compound  symmetry  method  result  lab value
monoclinic Ba<sub>2</sub>Mg<sub>2</sub>Ga  C2/c, no. 15  DFT-r2SCAN  Ba 5p PDOS per atom integrated over occupied states 6.0; occupied Ba 5p band center relative to the Fermi level -14.21 eV; Ga 4s PDOS per atom integrated over occupied states 1.7; occupied Ga 4s band center relative to the Fermi level -5.73 eV; Ga 4p PDOS per atom integrated over occupied states 3.7; occupied Ga 4p band center relative to the Fermi level -1.34 eV  -
Sr3CrTa2O9  P-3m1  r2SCAN+U  plasma frequency 2.70 eV; square root of the mean-square Fermi velocity 5.40 ×10⁵ m/s; product of resistivity and mean free path 37.2 ×10⁻¹⁶ Ω m²; min. plasma freq. 2.54 eV; maximum Drude plasma frequency 2.78 eV; resistivity–mean free path product along the best axis 35.9 ×10⁻¹⁶ Ω m²  -
tetragonal GdYSe<sub>2</sub>F<sub>2</sub>  P4mm, no. 99  DFT-r2SCAN  EFG V<sub>zz</sub> (Gd) 6.31 ×10²¹ V/m²; asymmetry parameter of the electric field gradient at Gd 0.00; magnitude of C<sub>Q</sub>(Gd) 194 MHz; highest nuclear quadrupole resonance frequency of gadolinium 96.9 MHz; EFG V<sub>zz</sub> (Y) 3.64 ×10²¹ V/m²; asymmetry parameter of the electric field gradient at Y 0.00  -
Y5Zn  C2/m  DFT-r2SCAN  maximum spin moment within an atomic sphere 0.30 μ_B  -
monoclinic Ce<sub>3</sub>ONS<sub>2</sub>  C2/m, no. 12  DFT-r2SCAN  volume per atom 21.8 Å³ per atom  -
TbRu2Si2  I4/mmm  DFT-r2SCAN  absorption cross section per unit volume of a small sphere in water from 400 to 700 nm 18 μm²/μm³; absorption cross section per unit volume of a small sphere in water from 700 to 1350 nm 8.4 μm²/μm³  -
CoV5O12  P1  r2SCAN+U  elastic constant C<sub>44</sub> 31.7 GPa; elastic constant C<sub>55</sub> 35.8 GPa; elastic constant C<sub>66</sub> 35.3 GPa; elastic constant C<sub>14</sub> 0.5 GPa; elastic constant C<sub>15</sub> -1.4 GPa; elastic constant C<sub>16</sub> 0.7 GPa  -
triclinic SbCNS<sub>3</sub>F<sub>6</sub>  P-1, no. 2  r2SCAN+rVV10  volume per atom 15.3 Å³ per atom  volume 16.53 Å³/atom (173 K, diffraction)